Simulation summary

Crystal; Symmetry; System; Functional; Remark; Result; measured
sodium bismuth disulfide; P4/mmm, no. 123; -; DFT (LDA); -; enthalpy of formation -0.74 eV per atom; -
In8Se5S3; P3m1; -; PBE+D3(BJ); -; enthalpy of formation -0.52 eV per atom; -
full-Heusler Ga2IrLi; -; -; DFT-r2SCAN; -; "C44 91.54 GPa; ν_H 0.360"; -
Au3LaBa2O7; Pmmm, no. 47; at the lattice parameters of Ba2LaCu3O7; BLYP; -; density of states within about 0.4 eV of the Fermi energy 0.101 states/eV per atom; -
CSi3; P-4m2; -; DFT-PBEsol; -; "D_calc 2.742 g/cc; mean nearest-neighbor separation 2.052 Å; a-axis length 3.411 Å; lattice constant c 5.010 Å; mean distance between the carbon site and the 4 closest atoms 1.978 Å"; -
InF3; Fm-3m; -; DFT-PBEsol; -; theoretical energy band gap 0.49 eV; InF3 (R-3c): band gap = 8.2 eV
Hf2BiLiO6; P4/mmm, no. 123; -; DFT-r2SCAN; -; average electron effective mass 0.47 m_0; -
Ni2HfSi2; I4/mmm, no. 139; -1% isotropic strain within the (001) plane; DFT-PBEsol; -; "density of states within about 0.2 eV of the Fermi energy 0.546 states/eV per atom; strain-induced change in total energy 1.924 meV per atom; mean biaxial stress (tension positive) -2.380 GPa"; -
MoW2Si6; Fmmm, no. 69; -1.5% uniaxial deformation along [001]; DFT-PBEsol; doubtful; density of states within about 0.2 eV of the Fermi energy 0.082 states/eV per atom; -
HgZnTe2; P-4m2; -; DFT-r2SCAN; doubtful: it includes the strain energy of another functional's geometry; enthalpy of formation -0.36 eV per atom; -
Ir3TiO8; C2/m, no. 12; under 5 GPa pressure; LAK; -; density of states within about 0.4 eV of the Fermi energy 0.395 states/eV per atom; -
HfZrO4; I-4m2; -; DFT-PBEsol; -; theoretical energy band gap 4.08 eV; -
Fe4O3F5; Amm2, no. 38; -0.75% uniaxial deformation along [010]; SevenNet-l3i5 (machine-learned potential); -; atomic volume 11.8 A^3/atom; -
V3Sb2; R-3m, no. 166; -; DFT-PBE; -; atomic volume 18.0 A^3/atom; -
GdFeO3-type barium zirconium trisulfide; -; +1% isotropic strain within the (100) plane; DFT-r2SCAN; doubtful; static dielectric constant ε_0 28.2; unstrained BaZrS3 (distorted perovskite (GdFeO3 type), Pnma): static permittivity = 80 (single crystal, impedance spectroscopy)
NiV2O3F3; Pc, no. 7; -; DFT-r2SCAN; -; theoretical gap between occupied and unoccupied bands at the sampled k-points (may overestimate the band gap, reported as 0 below 0.1 eV) 0.22 eV; -